As measured, YMg (Pm-3m) has a shear modulus of 26.8 GPa (Voigt average from measured stiffnesses), a C11 of 53.3 GPa and a C12 of 36.4 GPa. HSE06+D3 gives B2 YMg in Pm-3m an effective isotropic shear modulus μ of 27.6 GPa, a Young's modulus (isotropic average) of 69.2 GPa, a polycrystalline Poisson's ratio ν of 0.254, a c$_{11}$ of 62.8 GPa, a c$_{12}$ of 39.0 GPa and a c$_{13}$ of 39.0 GPa.
In the lab, GeI2 (P-6m2) shows a volume of 32.94 Å³/atom (diffraction). optB88-vdW gives CdI2-type germanium(II) iodide in P$\bar{3}$m1 an atomic volume of 36.4 Å^3/atom.
As measured, CuSbS2 (Pnma) has a volume of 20.70 Å³/atom (diffraction). B3LYP gives chalcostibite copper antimony disulphide an atomic volume of 23.3 Å^3/atom.
When Pr2O3 (P-3m1) is measured, a = 3.851, c = 5.996 Å (hexagonal La2O3 type). DFT (PBEsol) predicts that A-type Pr2O3 in P-3m1 has a unit-cell parameter a of 3.864 Å and a c of 6.006 Å.
When Cu12Sb4S13 (I-43m) is measured, the volume is 19.00 Å³/atom (295 K, diffraction). AM05 gives cubic Cu$_{12}$Sb$_{4}$S$_{13}$ in I$\bar{4}$3m an atomic volume of 18.3 Å^3/atom.
DFT (PBE) gives scheelite-type BaMoO4 in I41/a a highest zone-centre mode frequency (LO/TO splitting included) of 880 cm⁻¹.
Experimentally, SrCd2Sb2 (P-3m1) has a volume of 30.04 Å³/atom (diffraction). rev-vdW-DF2 gives trigonal SrCd$_{2}$Sb$_{2}$ in P$\bar{3}$m1 an atomic volume of 30.5 Å^3/atom.
In experiments on ScAl2 (Fd-3m), the formation enthalpy is -141.6 kJ/mol (reaction calorimetry). revPBE+D3 predicts that cubic Laves phase ScAl$_{2}$ has an enthalpy of formation of -0.51 eV atom⁻¹.
Experiment gives Cs3Sb2Br9 (P-3m1) a volume of 37.80 Å³/atom (diffraction). hybrid DFT (HSE06) predicts that trigonal Cs$_{3}$Sb$_{2}$Br$_{9}$ (caesium antimony bromide) in P$\bar{3}$m1 has an atomic volume of 40.1 Å^3/atom.
DFT (r2SCAN) gives YGG (YGG) an enthalpy of formation of -2.82 eV atom⁻¹.
revPBE+D3 gives orthorhombic CsSCN (caesium thiocyanate) in Pnma an effective isotropic shear modulus μ of 3.43 GPa, a Young's modulus (isotropic average) of 9.27 GPa, a polycrystalline Poisson's ratio ν of 0.352, a c$_{11}$ of 16.6 GPa, a c$_{12}$ of 4.8 GPa and a c$_{13}$ of 12.3 GPa.
hybrid DFT (HSE06) gives CrB-type scandium monosilicide in Cmcm an atomic volume of 18.0 Å^3/atom.